DFT results

Crystal; Space group; System; measured; Theory; Remark; Result
RuAl₂; I4/mmm, tetragonal; uniaxially strained by +2.25% along [001], zero transverse strain; -; r2SCAN; -; lowest optical phonon frequency at Γ (imaginary shown as negative) 242.3 cm^-1
GeF₄; I-43m, cubic; -; -; r2SCAN+D3(BJ); -; computed bandgap 6.44 eV
CuZn₂GaTe₄; I-42m, tetragonal; -0.8% isotropic strain within the (100) plane; -; AM05; -; volume 27.4 Å3/atom
Sr₄PbSe₅; I4/m, tetragonal; constrained to the Sr₄PbS₅ lattice; -; GLLB-SC; -; computed bandgap 3.37 eV
Sc₃S₂; R-3m, rhombohedral; ε_[0001] = -1.2%, uniaxial; -; r2SCAN; -; computed bandgap 0.00 eV
KAgAlF₆; C2, monoclinic; -; -; HSE06; -; computed bandgap 0.00 eV
Sn2GeSi2C; Cm; -; -; HSE06; -; E_mix (ref. Ge₃Si₂C and Sn₃Si₂C, both Imm2) 101.2 meV/atom
Pb6SnS7; R-3m; -; -; PBEsol; -; "stiffness matrix element C44 51.15 GPa; νH 0.266; polycrystalline longitudinal elastic wave velocity vl 3.745 km/s; transverse sound velocity vt of the polycrystalline aggregate 2.116 km/s; Debye characteristic temperature from elastic data 238.3 K"
KVTe₃; C222₁, orthorhombic; -; -; HSE06; -; computed bandgap 0.00 eV
YLuInO2; I4mm; -; -; HSE06; -; formation energy -2.56 eV atom⁻¹
In₂Al₂P₃As; R3m, rhombohedral; -; -; DD-r2SCANH; -; computed bandgap 1.69 eV
MnGe; P2₁3, cubic; pressurized to 10 GPa; MnGe (cubic B20 (FeSi type), P213) at ambient pressure: saturation moment per atom = 1 μB (ceramic, high-field magnetisation); PBEsol; -; net spin moment 0.50 μB per atom
LiZrRuBi; F-43m, cubic; -; -; PBEsol; -; incompressibility 132 GPa
Ta₂Pb; I4/mmm, tetragonal; -; -; PET-MAD-S 1.6 (machine-learned potential); without LO-TO splitting; ω_max(Γ) 145 cm^-1
YSc₃As₃S; Amm2, orthorhombic; -; -; PBEsol; -; "polycrystalline longitudinal elastic wave velocity vl 5.934 km/s; transverse sound velocity vt of the polycrystalline aggregate 3.514 km/s; Debye characteristic temperature from elastic data 426.3 K"
VSn; R-3m, rhombohedral; -; -; r2SCAN; -; "D(E) averaged from about 0.2 eV below to about 0.2 eV above EF 1.004 states/eV per atom; mean Fermi speed 3.484 10⁵ m/s; Drude ħω_p (rms average over x, y and z) 4.675 eV; ωp (basal plane) 4.507 eV; c-axis Drude plasma frequency 4.994 eV; directionally averaged resistivity–mean free path product 10.02 10⁻¹⁶ Ω m²"